DFT results

Pb₃Ti₂SnO₉ [No. 8]
functional: optB86b-vdW
hole eff. mass (directional harmonic avg.): 0.657 m₀

rhodium silicide [No. 14], (100) biaxial strain, ε = -1%
functional: DFT-PBE
volume: 13 Å³ per atom
experiment: unstrained RhSi (P21/c): volume 13.04 Å³/atom (diffraction)

Pb₅S₂Se₂Te [No. 119]
functional: DFT-PBEsol
remark: doubtful: it relaxed to a cell whose proportions differ from the given one's by over 8%
volume: 32 Å³ per atom

Hf₄CN₂ [No. 139]
functional: DFT-r2SCAN
heat of formation: -1.5 eV atom⁻¹

BiSbSe3 [Pnma], -3% uniaxial strain along [010]
functional: DFT (LDA)
E_strain: 5.439 meV atom⁻¹
applied uniaxial stress (σ > 0 for tension): -2.217 GPa

K₄As₃ [No. 63]
functional: PBE+D3(BJ)
near-Fermi-level density of states (DOS, window half-width ≈ 0.4 eV): 0.278 states/eV per atom

cubic BaSnO3 [Pm-3m], +0.75% uniaxial strain along [110]
functional: DFT-PBEsol
volume: 14 Å³ per atom
experiment: unstrained BaSnO3 (Pm-3m): volume 13.87 Å³/atom (diffraction)

MnAuSb [No. 129], same cell size and shape as LiAuSb
functional: DFT-PBEsol
net spin moment: 1.3 Bohr magnetons per atom

strontium iron niobate [No. 123]
functional: DFT-PBE
net spin moment: 0.4 Bohr magnetons per atom

CdSnPSb [No. 160]
functional: DFT-r2SCAN
calculated direct gap E_g,dir: 0.287 eV

YRu₃Si₂ [No. 191], (0001) biaxial strain, ε = -3%
functional: DFT-PBEsol
unit-cell edge length a: 5.326 Å
unit-cell parameter c: 3.733 Å
theoretical density: 8.115 g/cm³
average nearest-neighbour interatomic distance: 2.528 Å
shortest Si nearest-neighbour distance: 2.418 Å
longest Si bond length in the first coordination shell: 2.418 Å

Ag2CuSn [Pm]
functional: revPBE+D3(BJ)
remark: doubtful: it includes the strain energy of another functional's geometry
heat of formation: 0.0 eV atom⁻¹